Computed values

TASK predicts that lanthanum aluminum sulfide (La2Al2S) (C2/m) has a calculated band gap of 0.00 eV.

r²SCAN gives tungsten vanadium carbide (WV3C4) (P-6m2) a calculated band gap of 0.00 eV.

HSE gives lead hafnium titanium oxide (Pb2HfTiO6) (Imm2) (under 4 GPa pressure) a lowest optical phonon at the zone centre (negative if imaginary) of 40.56 cm⁻¹.

CHGNet 0.3.0 (machine-learned potential) gives dysprosium nickel oxide (DyNi2O6) (P-31m) (remark: without LO-TO splitting) a highest zone-center phonon frequency of 638 cm-1.

LAK predicts that Tl2HfBr2I4 (C2/m) has a calculated band gap of 2.60 eV.

evGW@r2SCAN gives Al5N2P3 (R3m) (keeping the Ga5N2P3 lattice) a calculated band gap of 1.34 eV.

Experiment gives unstrained TiTe2 (P-3m1) a volume of 26.76 Å³/atom (diffraction). DFT-LDA predicts that TiTe2 (titanium(IV) telluride) (P63mc) (+3% (0001) biaxial strain) has a volume of 26.2 Å³/atom.

PET-OMAD-S (machine-learned potential) gives barium gold phosphide (Ba2AuP) (R-3m) (remark: without LO-TO splitting) a highest zone-center phonon frequency of 196 cm-1.

Experimentally, Ag (Fm-3m) has a plasma energy of 9.2 eV (Drude plasma energy). AM05 gives 3C-metallic silver a density of states within about 0.4 eV of the Fermi level of 0.257 states/eV per atom, a Drude plasma energy (mean over directions) of 9.294 eV and a resistivity times mean free path, ρλ (mean over directions) of 8.391 10⁻¹⁶ Ω m².

HSEsol gives intermetallic MnCu5 (Cmmm) a density of states within about 0.2 eV of the Fermi level of 0.264 states/eV per atom, a spin polarisation near the Fermi level of -5.81 % and a largest spin moment on one atom of 4.309 μB.

DFT-LDA gives intermetallic Sc2Zn2Sn (Cmmm) (remark: doubtful: it includes the strain energy of another functional's geometry) a formation energy of -0.51 eV/atom.

GGA-PBEsol gives tantalum niobium carbide (TaNbC2) (Pmmn) (remark: without LO-TO splitting) a highest zone-center phonon frequency of 655 cm-1.